First-principles data

formula  space group  system  method  remark  result  expt.
ZnTa2N4  I41/amd  -  PBEsol+U  -  theoretical largest spacing between adjacent energy levels near the Fermi level 0.256 eV; theoretical E_LUMO − E_HOMO 0.256 eV  -
ordered CsCaP0.5As0.5  P4mm, #99  P-site Bi, 25% Bi  SCAN0  -  theoretical largest spacing between adjacent energy levels near the Fermi level 2.922 eV; theoretical E_LUMO − E_HOMO 2.922 eV  -
MgTl2SiTe4  I-42m  neutral Te vacancy, 32-atom cell  DD-PBE0  -  theoretical largest spacing between adjacent energy levels near the Fermi level 0.843 eV; theoretical E_LUMO − E_HOMO 0.843 eV  -
alpha-Cu3V2O8  P-1, #2  vanadium-site Si, 1 in 4  HSE06  doubtful  theoretical largest spacing between adjacent energy levels near the Fermi level 1.821 eV  undoped Cu3V2O8 (P-1): band gap 2.18 eV (powder, diffuse reflectance)
KMoPO5Cl  P4/nmm, #129  -  HSE06  doubtful  theoretical largest spacing between adjacent energy levels near the Fermi level 2.549 eV  -
MgZnGa4O8  C2/m  neutral O vacancy (next to 3 Ga and 1 Mg), 28-atom cell  HSE06  -  theoretical largest spacing between adjacent energy levels near the Fermi level 2.069 eV; theoretical E_LUMO − E_HOMO 2.069 eV  undoped Zn0.5Mg0.5Ga2O4 (alloy, spinel, Fd-3m): optical gap 4.75 eV (single crystal, pseudo-direct, optical absorption)
MgZn2O3  Pm, #6  -  r2SCAN+SOC  -  theoretical largest spacing between adjacent energy levels near the Fermi level 1.884 eV; theoretical E_LUMO − E_HOMO 1.884 eV  MgZn2O3 (alloy, P63mc): band gap 3.99 eV (film, optical transmission)
Li3NbO4  I-43m, #217  -  revTPSS  -  theoretical largest spacing between adjacent energy levels near the Fermi level 4.026 eV; theoretical E_LUMO − E_HOMO 4.026 eV  -
FeAsO4  C2  neutral Fe vacancy, 24-atom cell  PBEsol  -  theoretical largest spacing between adjacent energy levels near the Fermi level 0.712 eV; theoretical E_LUMO − E_HOMO 0.617 eV  -
ZrTiGe4O12  C2  neutral Ge vacancy (site 1 of 2), 36-atom cell  HSE06  -  theoretical largest spacing between adjacent energy levels near the Fermi level 1.601 eV; theoretical E_LUMO − E_HOMO 1.601 eV; net magnetic moment of the simulation cell (spin only) 2 μB; largest on-site spin moment 0.525 μB  -
Sc2CdSnO6  R3, #146  Sc-site Zr (site 2 of 2), 1 in 8  PBEsol+U  -  theoretical largest spacing between adjacent energy levels near the Fermi level 2.495 eV; theoretical E_LUMO − E_HOMO 0.000 eV  -
chalcopyrite ZnSnP2  I-42d, #122  Zn-site Ni, 1 in 8  HSE06  doubtful: a hybrid seldom loses a moment, so this one has probably kept a false state from its start  theoretical largest spacing between adjacent energy levels near the Fermi level 1.034 eV; theoretical E_LUMO − E_HOMO 0.000 eV; net magnetic moment of the simulation cell (spin only) 0.000 μB; largest on-site spin moment 0.001 μB  undoped ZnSnP2 (I-42d): band gap 1.69 eV (295 K, band-to-band photoluminescence)
W2VReS8  Pmm2, #25  neutral vanadium-on-W antisite (site 1 of 2), 24-atom cell  HSE06+D3(BJ)  -  theoretical largest spacing between adjacent energy levels near the Fermi level 0.506 eV; theoretical E_LUMO − E_HOMO 0.000 eV  -
Zr2NiS4  Cm, #8  neutral missing Zr atom (7-fold site), 35-atom cell  HSE06  -  theoretical largest spacing between adjacent energy levels near the Fermi level 0.428 eV; theoretical E_LUMO − E_HOMO 0.000 eV  -
Sc2S3  Fddd, #70  Sc-site Sb (site 1 of 2), 1 in 16  TASK  -  theoretical largest spacing between adjacent energy levels near the Fermi level 1.540 eV; theoretical E_LUMO − E_HOMO 1.540 eV  undoped Sc2S3 (Fddd): band gap 2.78 eV
elpasolite-type K2LiFeF6  Fm-3m, #225  -  HSE06  -  theoretical largest spacing between adjacent energy levels near the Fermi level 4.995 eV; theoretical E_LUMO − E_HOMO 4.995 eV; largest on-site spin moment 4.333 μB  -
Cs2AgNbSe4  C2/c, #15  Se-site I, 1 in 16  DD-r2SCANH  doubtful  theoretical largest spacing between adjacent energy levels near the Fermi level 2.176 eV  -
AlB2As3  I-4m2, #119  Al-site Cd, 1 in 9  HSE06  -  theoretical largest spacing between adjacent energy levels near the Fermi level 0.917 eV; theoretical E_LUMO − E_HOMO 0.000 eV  -
ordered SiS0.5Se1.5  Cm, #8  Si-site Sb, 25% Sb  rVV10  -  theoretical largest spacing between adjacent energy levels near the Fermi level 1.012 eV; theoretical E_LUMO − E_HOMO 0.000 eV  -
BaCu4Se3  Cmcm  -  HSE06  -  theoretical largest spacing between adjacent energy levels near the Fermi level 0.682 eV; theoretical E_LUMO − E_HOMO 0.682 eV  -
FeSeS  P21/c  neutral Fe vacancy, 24-atom cell  GW (G₀W₀@r2SCAN)  -  theoretical largest spacing between adjacent energy levels near the Fermi level 0.736 eV  -
CaF2  Fm-3m, #225  Ca-site Te, 1 in 8  PBE0-1/3  doubtful  theoretical largest spacing between adjacent energy levels near the Fermi level 4.122 eV  undoped CaF2 (Fm-3m): band gap 12.0 eV (298 K)
ordered Mg0.5Zn0.5S0.5Se0.5  Cm, #8  Zn-site Li (next to 1 S and 3 Se), 1 in 8  SCAN+rVV10  -  theoretical largest spacing between adjacent energy levels near the Fermi level 2.337 eV; theoretical E_LUMO − E_HOMO 0.000 eV  -
AgInSTe  I212121, #24  -  HLE17  -  theoretical largest spacing between adjacent energy levels near the Fermi level 1.046 eV; theoretical E_LUMO − E_HOMO 1.046 eV  -